Q: What does DFT-PBEsol give for monoclinic LuBiO₄ (space group C2/c, monoclinic) (remark: doubtful)?
A: The direction-averaged optical dielectric constant is 7.374 and the zero-frequency electronic refractive index (directional average) is 2.716.

Task: estimate the DFT-PBEsol result for orthorhombic Co₂Cu₃Pd₃ (space group Pmmn, orthorhombic) ((2,2) superlattice).
Answer: magnetic moment per atom 0.6 μB/atom

Task: estimate the DFT-r2SCAN result for monoclinic CoIr₂PdSi₄ (space group Pm, monoclinic).
Answer: heat of formation -0.6 eV per atom

Task: estimate the MS2 result for tetragonal Hf₂Ge (space group I4/mcm, tetragonal) (remark: doubtful).
Answer: N(E) within ~0.4 eV of EF 0.428 states/eV per atom

Q: What does MACE-MPA-0 (machine-learned potential) give for FeB-type TiB?
A: The atomic volume is 10 Å³/atom.
When it is measured, the volume is 10.67 Å³/atom (diffraction).

Task: estimate the rSCAN result for trigonal CdZn₂Bi₂ (space group P3̄m1, trigonal).
Answer: N(E) within ~0.4 eV of EF 0.307 states/eV per atom

Q: What does DFT-r2SCAN give for tetragonal KAu₂P (space group I4̄2d, tetragonal) (remark: doubtful)?
A: The electron effective mass is 0.18 m_e.

Task: estimate the DFT-HSE06 result for tetragonal Ti₂Si (space group P4/nmm, tetragonal).
Answer: atomic volume 16 Å³/atom